MgSeO3 (Pnma) / GW (G₀W₀@r2SCAN) / theoretical widest gap near the Fermi level 6.303 eV / theoretical gap between filled and empty levels 6.303 eV
Mg4PtPdGe2 (P-6m2), (11-20) surface, 6.6 Å film / optB88-vdW / density of states within about 0.2 eV of the Fermi level 0.420 states/eV per atom
La3GaO (R-3m), N-on-O substitution (N_O), on 1 of 7 sublattice sites / SevenNet-l3i5 (machine-learned potential) / substitution energy 2.8 eV
FePtNi2 (100) (I4/mmm), 3.6 Å thick layer / GGA-PBEsol / net magnetic moment 1.2 μB/atom
GaS2 (P-1), 2D sheet, 1L nanosheet / rVV10 / electron affinity 4.1 eV
Mn2Co (I41/amd) / MEAM (force field) (remark: not the ground state; without LO-TO splitting) / highest zone-center phonon frequency 222 cm-1
V5Ir (Cmmm), (100) surface, 4.3 Å film / r2SCAN meta-GGA / theoretical band gap 0.0 eV
MgHfFe4 (F-43m) / GGA-PBEsol / density of states within about 0.4 eV of the Fermi level 0.850 states/eV per atom / spin polarisation near the Fermi level 2.88 % / largest spin moment on one atom 1.587 μB
LaAg2Si2 (I4/mmm), (100) surface, 8.5 Å film / HSEsol (remark: doubtful: it includes the strain energy of another functional's geometry) / surface energy 1.5 J/m2
TiPd4 (I4/m), neutral Ti on the Pd site (Ti_Pd), supercell of 30 atoms / HSE06 hybrid DFT / density of states within about 0.4 eV of the Fermi level 0.583 states/eV per atom
Hf3Zr2S8Te2 (P-3m1), neutral S vacancy (site 1 of 4), 45-atom cell, from the pure elements / HSE06+D3(BJ) (remark: doubtful: it includes the strain energy of another functional's geometry) / formation energy 4.5 eV
Cs6AlSb3 (P21/m) / HSE06 hybrid DFT / volume 46 Å³/atom; vs experiment: volume 44.02 Å³/atom (diffraction)